Crystal  Space group  System  expt.  Theory  Remark  Result
Ca3Mn6S2I16  C2/m, monoclinic  close pair  -  r2SCAN+rVV10  -  calculated widest band gap in the vicinity of the Fermi level 0.953 eV; calculated HOMO-LUMO gap 0.536 eV
SrCaZnAs2  Cmc21, orthorhombic  -  -  HSE06  -  calculated widest band gap in the vicinity of the Fermi level 1.402 eV; calculated HOMO-LUMO gap 1.402 eV
SrHI (strontium hydride iodide)  P4/nmm, tetragonal  point defect Br_I, 12.5% Br  -  r2SCAN+rVV10  -  calculated widest band gap in the vicinity of the Fermi level 3.897 eV; calculated HOMO-LUMO gap 3.897 eV
chalcopyrite copper aluminium ditelluride  -  -  band gap 2.06 eV (chalcopyrite, 300 K)  GW (G0W0 from r2SCAN)  -  calculated widest band gap in the vicinity of the Fermi level 1.874 eV; calculated HOMO-LUMO gap 1.874 eV
K3Cu2O4  Cmcm  -  -  HSE06  doubtful  calculated widest band gap in the vicinity of the Fermi level 1.826 eV
BaSrTiSe4  P21/m, monoclinic  point defect Zr_Ti, 1 in 4  -  ωB97X  -  calculated widest band gap in the vicinity of the Fermi level 7.719 eV; calculated HOMO-LUMO gap 7.719 eV
PtPbBi6I12  R-3, rhombohedral  point defect Br_I (3-fold site), 1 in 24  -  r2SCANh  -  calculated widest band gap in the vicinity of the Fermi level 1.881 eV; calculated HOMO-LUMO gap 1.881 eV
Pb2CoWO6  C2/m  Ga substituting for Co, 1 in 4  -  r2SCAN+rVV10  not the ground state; doubtful: the run may have ended in a false, metastable or unconverged electronic or spin state  calculated widest band gap in the vicinity of the Fermi level 0.304 eV; calculated HOMO-LUMO gap 0.000 eV
ZnGa4GeN6  Cm, monoclinic  neutral point defect V_Ga (site 2 of 2), 36-atom cell  -  HSE06  -  calculated widest band gap in the vicinity of the Fermi level 1.119 eV; calculated HOMO-LUMO gap 1.119 eV; M_tot per cell 3 μ_B; largest local spin magnetic moment μ_spin 0.679 μ_B
Ga8P7As  Cm  neutral P vacancy (site 7 of 7), 32-atom cell  -  HSE06  -  calculated widest band gap in the vicinity of the Fermi level 0.287 eV; calculated HOMO-LUMO gap 0.000 eV
La2ScAlO6  R3, rhombohedral  -  -  GW (G0W0 from HSE06)  -  calculated widest band gap in the vicinity of the Fermi level 6.159 eV; calculated HOMO-LUMO gap 6.159 eV
Ga4Al3Sb7  R3, rhombohedral  neutral point defect V_Ga (site 1 of 2), 28-atom cell  -  r2SCAN  -  calculated widest band gap in the vicinity of the Fermi level 0.834 eV; calculated HOMO-LUMO gap 0.000 eV
Cs2CoS2F  P-3m1, trigonal  point defect K_Cs, 1 in 8  -  PBEsol  -  calculated widest band gap in the vicinity of the Fermi level 0.788 eV; calculated HOMO-LUMO gap 0.788 eV
MgMnO2  C2/m, monoclinic  -  -  PBEsol  -  calculated widest band gap in the vicinity of the Fermi level 0.989 eV; calculated HOMO-LUMO gap 0.989 eV
AgVF6  C2/m, monoclinic  neutral point defect H_i, 32-atom cell  -  DD-RSH-CAM  doubtful  calculated widest band gap in the vicinity of the Fermi level 3.262 eV
MgCdZn2O4  Pmm2  Hg substituting for Zn, 1 in 8  -  vdW-DF-C09  -  calculated widest band gap in the vicinity of the Fermi level 0.575 eV; calculated HOMO-LUMO gap 0.575 eV
alpha-molybdic anhydride  Pnma, orthorhombic  point defect Li_Mo, 25% Li  undoped MoO3 (orthorhombic alpha-MoO3, Pnma): band gap 3.2 eV  HSE06  -  calculated widest band gap in the vicinity of the Fermi level 2.156 eV; calculated HOMO-LUMO gap 2.156 eV; M_tot per cell 3 μ_B; largest local spin magnetic moment μ_spin 0.825 μ_B
PbSnSTe  P-1, triclinic  point defect I_Te (next to 4 Pb and 2 Sn), 1 in 8  -  HSE06  -  calculated widest band gap in the vicinity of the Fermi level 0.227 eV; calculated HOMO-LUMO gap 0.000 eV
KGeO6I  P312, trigonal  -  -  DD-RSH-CAM+SOC  -  calculated widest band gap in the vicinity of the Fermi level 7.454 eV; calculated HOMO-LUMO gap 7.454 eV
ZnGa2GeO6  P-3m1, trigonal  point defect S_O (next to 3 Ga), 1 in 24  -  PBE0  -  calculated widest band gap in the vicinity of the Fermi level 1.955 eV; calculated HOMO-LUMO gap 1.955 eV
Mn2Sn3O8  C2/m, monoclinic  point defect P_O (next to 3 Sn), 1 in 16  -  HISS  doubtful  calculated widest band gap in the vicinity of the Fermi level 2.203 eV
BaZnCr2O8  R-3, rhombohedral  neutral point defect Zn_Cr, 36-atom cell  -  r2SCAN  -  calculated widest band gap in the vicinity of the Fermi level 0.954 eV; calculated HOMO-LUMO gap 0.954 eV
CaZr2TeO8  Cmmm, orthorhombic  point defect P_O (next to 1 Ca, 1 O and 2 Zr), 12.5% P  -  HSE06  -  calculated widest band gap in the vicinity of the Fermi level 0.851 eV; calculated HOMO-LUMO gap 0.000 eV; M_tot per cell 1 μ_B; largest local spin magnetic moment μ_spin 0.380 μ_B
Zn2GeO4  R-3  neutral O vacancy (site 2 of 4), 42-atom cell  undoped Zn2GeO4 (R-3): band gap 4.68 eV  DSH  -  calculated widest band gap in the vicinity of the Fermi level 4.935 eV; calculated HOMO-LUMO gap 4.935 eV